Simulation summary

Calculations on VF4 (I41md) with r2SCAN+U+rVV10 yield a magnetic moment of 0.2 μ_B/atom.

Calculations on LiNbO3-type GaFeO3 (R3c) with r2SCAN+rVV10 yield a magnetic moment of 0.0 μ_B/atom. When GaFeO3 (orthorhombic Pc2_1n, Pna21) is measured, the saturation moment per atom is 0.09 μB (ceramic, 5 K, vibrating sample magnetometry).

With r2SCAN+D3, we obtain for Mg(OH)2·H2O (Cc) a magnetic moment of 0.0 μ_B/atom.

With r²SCAN, we obtain for Cs2RbLiSn4 (Cmcm) a magnetic moment of 0.0 μ_B/atom.